Simulation summary

AgP2SbSe6 (space group C2)
functional: r2SCAN+D3(BJ)
cell volume per atom: 25.6 Å³/atom

In3PSb2 (space group I-4m2)
functional: PBE
cell volume per atom: 32.9 Å³/atom

C40 VSi2 (space group P6422)
functional: PBEsol
cell volume per atom: 12.4 Å³/atom
lab value: volume = 12.82 Å³/atom (diffraction)

CsNaF2 (space group R-3m)
functional: PET-MAD-S 1.6+D3(BJ) (machine-learned potential)
cell volume per atom: 18.6 Å³/atom